Simulation summary

(0 0 1)-oriented GeRuSe surface (#61) by r2SCAN+rVV10 → work function 5.23 eV
(1 1 1)-oriented Ir2La surface (#227) by GGA-PBE → work function 2.83 eV
(1 0 0)-oriented HfZr2 surface (#63) by r²SCAN → work function 3.04 eV
(1 1 0)-oriented AlIr2Sr2 surface (#15) by GGA-PBE → work function 2.43 eV
(1 0 1)-oriented dimanganese boride surface (#140), ISPIN = 1 by GGA-PBE → work function 4.52 eV
(1 1 0)-oriented half-Heusler AuLuSn surface by r2SCAN+rVV10 → work function 4.14 eV
(1 1 0)-oriented FeB-type thorium monosilicide surface by GGA-PBE → work function 3.09 eV
(0001)-oriented AgCsPd2 surface (#166) by r²SCAN → work function 2.16 eV
BaNiGe (Pnma), (101) surface, no spin by r²SCAN → work function 1.88 eV
SrAgGe (Pnma), (101) surface by GGA-PBE → work function 2.63 eV
Hf2Ga3Sb (Cmcm), (010) surface by r²SCAN → work function 4.39 eV
ThRu2Si2 (I4/mmm), (103) surface by r2SCAN+rVV10 → work function 4.05 eV
LaNi2Si2 (I4/mmm), (102) surface, no spin by r2SCAN+rVV10 → work function 4.08 eV
(1 1 2)-oriented diplatinum silicide surface (#62) by r²SCAN → work function 5.28 eV; vs experiment: Pt2Si (I4/mmm): work function 5.17 eV (photoemission in ultrahigh vacuum)
(0 0 1)-oriented GaSeZr surface (#139) by r2SCAN+rVV10 → work function 5.24 eV
ThB2 (P6/mmm), (10-10) surface by GGA-PBE → work function 2.76 eV
(1 1 2)-oriented Ga4Sr surface (#139) by GGA-PBE → work function 3.72 eV
α-Ta2C (P-3m1), (01-11) surface by GGA-PBE → work function 4.40 eV
(0 0 1)-oriented B2BaIr2 surface (#139) by GGA-PBE → work function 1.99 eV
(0 1 1)-oriented Pt5Ti3 surface (#72) by r²SCAN → work function 4.68 eV
(3 3 1)-oriented gold surface by r²SCAN → work function 4.98 eV; vs experiment: Au (Fm-3m): work function 5.22 eV
(0 0 1)-oriented C2Te2Th2Tl surface (#12) by r2SCAN+rVV10 → work function 3.58 eV
PrAg2Ge2 (I4/mmm), (103) surface by r²SCAN → work function 4.00 eV
(2 1 0)-oriented CaGe2Sc surface (#11) by r²SCAN → work function 3.69 eV
W2NiB2 (Immm), (010) surface, no spin by r²SCAN → work function 5.13 eV
(1 0 0)-oriented NbRh surface (#51) by r2SCAN+rVV10 → work function 4.39 eV
Zr2Ni (Cmcm), (111) surface, no spin by r²SCAN → work function 3.92 eV
(1 1 0)-oriented NOY2 surface (#123) by r²SCAN → work function 2.31 eV
BaNi2Si2 (I4/mmm), (103) surface, no spin by r²SCAN → work function 2.85 eV
(0 1 0)-oriented AgBa2Pt2 surface (#64) by r²SCAN → work function 2.34 eV
(1 1 1)-oriented Co2S surface (#225), ISPIN = 1 by GGA-PBE → work function 4.16 eV
(10-10)-oriented thorium digermanide surface (#191) by r2SCAN+rVV10 → work function 4.27 eV